When Sr3Sn [P6_3/m] is calculated with DFT-r2SCAN, the formation energy is -0.49 eV/atom.
When a (010) slab of LiMg2Fe3O4(BO3)2 [Pbam] is calculated with r2SCAN+U, the ionization energy is 4.91 eV.
When PtAs2O6 [P-31m] is calculated with DFT-r2SCAN, the shear modulus is 69 GPa and the Young's modulus is 183 GPa.
We ran PBEsol+DMFT at 600 K with a fixed double counting, paramagnetic on TiTa3S6 [P6322] (double counting: fixed, bands: pbesol, kelvin: 600) and found that its paramagnet's gap by DMFT is 0.0 eV, its paramagnet's largest lasting local moment along one axis by DMFT is 1.00 μB and its largest instantaneous local moment along one axis by DMFT is 1.65 μB.
We ran r2SCAN+U on FeMoO4 [P-1] and found that its largest atomic moment is 3.98 μB, its magnetisation is 0.00 T and its lead of parallel spins over the best other order is -60.6 meV per magnetic atom.
When Pd2S [P2_12_12] (spin polarization neglected) is calculated with r2SCAN+rVV10, the volume is 16.6 Å³/atom.
When BN [F-43m] (compare: structure) is calculated with DFT-PBEsol, the volume in PBEsol is 5.86 Å³ per atom and the formation energy in PBEsol is -1.348 eV per atom. Experimentally, it has a volume of 5.91 Å³/atom (diffraction) and a formation enthalpy of -266.1 kJ/mol, or -1.379 eV/atom (cubic (c-BN), 298 K).
We ran r2SCAN+U on Cs4AgCu4ZnHf2F24 [C2/m] and found that its gain of a spin spiral over the lowest collinear order is 0.5 meV per magnetic atom.